Computed values

Compound	Symmetry	System	Theory	Remark	Result	experiment
trigonal SrSnTeO<sub>6</sub>	P312	-	DFT (PBEsol)	-	E<sub>f</sub> -1.9 eV/atom	-
V2O	P-3m1	-	DFT-LDA	-	atomic volume 10 Å³ per atom	-
SrLaSi4	I-4m2	-	r2SCAN+D3(BJ)	doubtful: it includes the strain energy of another functional's geometry	E<sub>f</sub> -0.6 eV/atom	-
monoclinic ordered Sn<sub>0.5</sub>Ge<sub>0.25</sub>Si<sub>0.25</sub>	C2	-1.2% uniaxial strain along [100]	r2SCAN meta-GGA	-	strain-induced change in total energy 1.284 meV/atom; axial stress under uniaxial loading (tensile positive) -1.247 GPa	-
t-LaNbO<sub>4</sub>	-	+1.6% biaxial strain in the (001) plane	WC	-	atomic volume 14 Å³ per atom	unstrained LaNbO4 (C2/c): volume = 13.95 Å³/atom (diffraction)
Ag2LaInSi	I4mm	-	DFT (PBEsol)	-	bulk modulus 88 GPa	-
NbAsP	P-1	-	r2SCAN+D3(BJ)-ATM	-	atomic volume 17 Å³ per atom	-
orthorhombic HfGe<sub>3</sub>Zr<sub>4</sub>N<sub>2</sub>	Fmmm	-	r2SCAN meta-GGA	-	D(E) averaged from about 0.2 eV below to about 0.2 eV above E<sub>F</sub> 0.654 states/eV per atom	-
tetragonal LaCu<sub>2</sub>BiO<sub>2</sub>S<sub>2</sub>	P4mm	-	MS-B86bl	doubtful	directionally averaged hole effective mass (harmonic mean) 1.568 m_0	-
Ba3As2O8	R-3m	-	DFT-LDA	doubtful: it includes the strain energy of another functional's geometry	E<sub>f</sub> -2.5 eV/atom	formation enthalpy = -3421.7 kJ/mol (298.15 K)
tetragonal intermetallic V<sub>2</sub>CuAl	P4/mmm	-	HISS	-	lowest zone-center optical phonon frequency (negative if imaginary) 198.9 cm⁻¹	-
tetragonal intermetallic AgPt	P4/mmm	1 + 1 superlattice	DFT (PBEsol)	-	ρ<sub>ab</sub> (phonon-limited, 300 K) 5.788 μΩ-cm; phonon-induced electrical resistivity in the c direction at room temperature 8.650 μΩ-cm; electron-phonon coupling constant λ 0.292; electronic MFP λ<sub>e</sub> (T = 300 K) 16.02 nm	-
triclinic PbGeCl<sub>2</sub>I<sub>2</sub>	P-1	on the lattice of SnPbCl2I2	rVV10	without LO-TO splitting	top zone-centre optical mode 247 cm⁻¹	-
wurtzite MgTe	P63mc	-	rSCAN	-	calculated E<sub>gap</sub> 3.1 eV	band gap = 3.49 eV (β, wurtzite, direct)
trigonal ReMo<sub>3</sub>S<sub>4</sub>Se<sub>2</sub>Te<sub>2</sub>	P3m1	-	rVV10	-	atomic volume 21 Å³ per atom	-
monoclinic intermetallic Ag<sub>2</sub>Al	C2/c	-	HISS	-	D(E) averaged from about 0.2 eV below to about 0.2 eV above E<sub>F</sub> 0.253 states/eV per atom	-
hexagonal TaSiC<sub>2</sub>	P6<sub>3</sub>mc	-	DFT (PBEsol)	-	bulk modulus 210 GPa	-
orthorhombic yttrium scandium aluminum nitride YSc<sub>2</sub>AlN<sub>4</sub>	Cmmm	+1.2% biaxial strain in the (010) plane	r2SCAN meta-GGA	-	a-axis lattice constant 6.419 angstrom; lattice constant b 8.977 angstrom; lattice parameter c 3.221 angstrom; ρ 4.685 g cm⁻³; mean nearest-neighbour (NN) spacing 2.204 angstrom; minimum distance from Sc to its nearest neighbors 2.248 angstrom	-
alpha-quartz SiO<sub>2</sub>	-	+6.75% shear strain between [1-100] and [0001]	RS-DDH	-	calculated E<sub>gap</sub> 10.0 eV	unstrained SiO2 (quartz, P3121): band gap = 9.0 eV (approximate)
trigonal intermetallic Ni<sub>3</sub>Ga<sub>2</sub>Zn	P-3m1	-	DFT (PBEsol)	-	D(E) averaged from about 0.2 eV below to about 0.2 eV above E<sub>F</sub> 0.498 states/eV per atom; shear modulus (VRH average) 44.06 GPa; Hill Young's modulus E<sub>H</sub> 121.9 GPa; elastic constant C<sub>11</sub> 287.6 GPa; elastic constant C<sub>12</sub> 141.6 GPa; elastic constant C<sub>13</sub> 99.96 GPa	-
ScInS2	R-3m	-	WC	-	E<sub>f</sub> -1.5 eV/atom	-
tetragonal intermetallic BaAgAu<sub>2</sub>Ga	I-4m2	-	AM05	-	E<sub>f</sub> -0.4 eV/atom	-
hexagonal cesium bromide CsBr	P6<sub>3</sub>/mmc	-	DFT (PBEsol)	-	atomic volume 46 Å³ per atom	-
hexagonal rubidium indium thallium selenide RbIn<sub>2</sub>TlSe<sub>4</sub>	P-6m2	-1% biaxial strain in the (10-10) plane	DSH+SOC	-	calculated E<sub>gap</sub> 1.3 eV	-
YVO4	I41/amd	at 3 GPa	DFT (PBEsol)	without LO-TO splitting	top zone-centre optical mode 918 cm⁻¹	YVO4 (I41/amd) at ambient pressure: highest zone-centre phonon = 891 cm⁻¹ (powder, FT-Raman)
trigonal intermetallic PdAuIn<sub>2</sub>	P-3m1	+1.5% biaxial strain in the (0001) plane	HSE06 hybrid DFT	-	calculated E<sub>gap</sub> 0.0 eV	-
orthorhombic intermetallic Nb<sub>2</sub>Sn	Cmmm	-	r2SCAN+rVV10	-	E<sub>f</sub> -0.2 eV/atom	-
tetragonal MgHgGe<sub>2</sub>As<sub>4</sub>	I-4	-	PET-OMAD-S (machine-learned potential)	without LO-TO splitting	top zone-centre optical mode 289 cm⁻¹	-
Rb2KTcO4	I-4	at 2.5 GPa	HLE16	doubtful	average ε<sub>∞</sub> 2.733; mean long-wavelength refractive index 1.653	-
monoclinic Cs<sub>2</sub>Li<sub>2</sub>Cd<sub>2</sub>Te<sub>3</sub>Se	C2	-	DFT (PBEsol)	-	average ε<sub>∞</sub> 5.950; mean long-wavelength refractive index 2.439	-
monoclinic Sn<sub>2</sub>Se<sub>2</sub>S	Pm	-	r2SCAN+rVV10	-	E<sub>f</sub> -0.5 eV/atom	-
trigonal zinc oxide ZnO	P3m1	+2.4% biaxial strain in the (0001) plane, other dimensions held	r2SCAN meta-GGA	-	lowest zone-center optical phonon frequency (negative if imaginary) 60.58 cm⁻¹	-